r2SCAN predicts that rhombohedral scandium chromite (ScCrO3) (R3c) (spin-polarized, FM) has a net moment of 0.60 μB/atom. r2SCAN predicts that monoclinic Mn1 Mo1 O6 Pb2 (C2/m) has a net moment of 0.00 μB/atom. PBE predicts that trigonal As1 Br1 Cr1 Li1 (P3m1) (lattice fixed to that of LiCrAsI) has a net moment of 0.75 μB/atom. PBE predicts that perovskite yttrium orthochromite (spin-polarized, FM) has a net moment of 0.60 μB/atom. LDA gives trigonal Pt1 S1 Se3 V1 (P3m1) (under biaxial strain of -1.6% in the (0001) plane) a net moment of 0.18 μB/atom. PBEsol predicts that C14 Laves phase TiFe2 (under biaxial strain of +1% in the (11-20) plane) has a net moment of 0.36 μB/atom. WC predicts that L10 iron palladium has a net moment of 1.65 μB/atom. As measured, FePd (disordered fcc, Fm-3m) has a saturation moment per atom of 1.5 μB (298 K, atomically disordered). PBE gives cubic vanadium(IV) carbide (VC) (Fm-3m) (lattice fixed to that of TaC) a net moment of 0.00 μB/atom. PBE+U gives orthorhombic Eu1 In2 Ir1 Sn2 (Cmcm) a net moment of 0.00 μB/atom. WC predicts that rhombohedral C1 Cr1 N1 Ti1 (R3m) (under biaxial strain of -2% in the (0001) plane) (remark: not the ground state) has a net moment of 0.22 μB/atom. PW91 gives orthorhombic Mn1 Ni1 Pd1 Pt1 (Pmmm) (+3.6% shear, axes [001] and [100]) a net moment of 1.24 μB/atom. revPBE gives hexagonal Mo2 Re1 S8 Sn1 (P-6m2) a net moment of 0.03 μB/atom. PBE gives a sheet of FeTe (on the lattice of FeSe) a net moment of 0.95 μB/atom. SCAN predicts that orthorhombic Hf1 Mo1 O8 V2 (Cmmm) has a net moment of 0.33 μB/atom. PBEsol predicts that tetragonal Al1 Fe1 Ni2 (P4/mmm) (+3% uniaxial strain parallel to [001]) has a net moment of 0.85 μB/atom. LDA predicts that orthorhombic Co1 Fe1 Pd2 (Pmm2) has a net moment of 1.33 μB/atom. WC predicts that Ni2CoPtAl4 (P4/mmm) (on the lattice of Ru2CoPtAl4) has a net moment of 0.05 μB/atom. PBE predicts that orthorhombic Al2 Mn1 Te4 (Fmm2) (under biaxial strain of -1.6% in the (001) plane) has a net moment of 0.00 μB/atom. PBE+U gives orthorhombic Cs1 Fe1 O4 P1 (Pna2_1) a net moment of 0.00 μB/atom. PBE gives rhombohedral titanium(III) oxyfluoride (TiOF) (R-3m) (under biaxial strain of +1% in the (0001) plane) a net moment of 0.33 μB/atom. LDA predicts that tetragonal Co1 Ni3 (I4/mmm) (uniaxial ε_[001] = +3%, ε⊥ = 0) has a net moment of 0.86 μB/atom. In experiments on unstrained Co0.25Ni0.75 (alloy, fcc, Fm-3m), the saturation moment per atom is 0.876 μB (298 K). r2SCAN predicts that rhombohedral Ni1 Pt1 (R-3m) has a net moment of 0.56 μB/atom. Experiment gives Ni0.5Pt0.5 (alloy, Fm-3m) a saturation moment per atom of 0.22 μB (average moment per atom). PBE predicts that RhCo2Pt3 (P4/mmm) (+0.5% uniaxial strain along [100]) has a net moment of 0.80 μB/atom. PBEsol predicts that tetragonal C2 Cr1 Hf1 (P4/mmm) (remark: not the ground state) has a net moment of 0.39 μB/atom. PBE predicts that Sr2FeVO6 (P4/mmm) has a net moment of 0.32 μB/atom. PBE gives hexagonal Cl3 La2 Mn2 N3 (P-6m2) a net moment of 0.74 μB/atom. revPBE predicts that tetragonal Cu1 Ni3 (I4/mmm) (at 6 gigapascals) has a net moment of 0.39 μB/atom. r2SCAN gives tetragonal Fe2 Pd1 (I4/mmm) a net moment of 2.06 μB/atom. PBE gives cubic C1 Co4 Mo6 Ni2 (Fd-3m) a net moment of 0.00 μB/atom. r2SCAN predicts that triclinic La2 Ni1 O6 Si1 (P-1) has a net moment of 0.20 μB/atom. PBEsol+U predicts that monoclinic Mg1 Mn1 O1 S1 (Cm) (+3.6% uniaxial strain parallel to [100]) has a net moment of 0.00 μB/atom. rVV10 gives trigonal S4 Sn1 V1 (P3m1) a net moment of 0.17 μB/atom.